{"formula": "TaWAl2", "sg": "Pm", "xc": "PET-OMat-S (machine-learned potential)", "bulk modulus [GPa]": 174}
{"formula": "ordered AlP0.25As0.25Sb0.5", "sg": "I-4", "xc": "PET-MAD-S 1.6 (machine-learned potential)", "elastic constant C44 [GPa]": 45.69, "Poisson's ratio (Hill average)": 0.259, "Vickers hardness (empirical estimate) [GPa]": 5.242, "longitudinal speed of sound in a polycrystal [km/s]": 5.336, "transverse speed of sound in a polycrystal [km/s]": 3.043, "elastic Debye temperature [K]": 342.9}
{"formula": "PF3", "sg": "Ama2", "case": "pressurized to 2 GPa", "xc": "DD-RSH-CAM", "calculated smallest direct gap [eV]": 10.75}
{"formula": "EuLaZn3In", "sg": "P3m1", "xc": "MACE-MPA-0 (machine-learned potential)", "remark": "without LO-TO splitting", "highest zone-center phonon frequency [cm⁻¹]": 154}
{"formula": "CsHF", "sg": "C2/m", "case": "pressurized to 4.5 GPa", "xc": "DFT (r2SCAN)", "remark": "doubtful: two programs disagree under PBEsol", "shortest distance from H to its first shell of neighbours [Å]": 0.757, "longest distance from H to its first shell of neighbours [Å]": 0.757}
{"formula": "K2MnCl4Br2", "sg": "I4/mmm", "xc": "rSCAN", "net magnetic moment [μB per atom]": 0.33}
{"formula": "CuAgHgSnSe2Te2", "sg": "C2", "case": "+0.8% (010) biaxial strain", "xc": "hybrid DFT (HSE06)", "energy relative to the unstrained cell [meV/atom]": 0.572, "mean in-plane stress, positive in tension [GPa]": 0.392}
{"formula": "Cd3Zn4Se7", "sg": "R3m", "case": "+2% (0001) biaxial strain", "xc": "DFT (r2SCAN)", "lowest optical phonon at the zone centre (negative if imaginary) [cm⁻¹]": 21.89}
{"formula": "MgScPtCu", "sg": "F-43m", "xc": "DFT (LDA)", "volume [Å³ per atom]": 15.6}
{"formula": "GaAl2N3", "sg": "P4/nmm", "case": "+2.4% (110) biaxial strain, out-of-plane dimension fixed", "xc": "DD-RSH-CAM", "calculated band gap [eV]": 3.73, "experiment": "GaAl2N3 (alloy, P63mc): band gap = 4.87 eV (film, optical transmittance and reflectance)"}
{"formula": "Cu6SnSb", "sg": "Fm-3m", "xc": "PET-OMat-S (machine-learned potential)", "bulk modulus [GPa]": 107}
{"formula": "Ge4P5N3", "sg": "R3", "xc": "DFT (LDA)", "formation energy [eV per atom]": 0.10}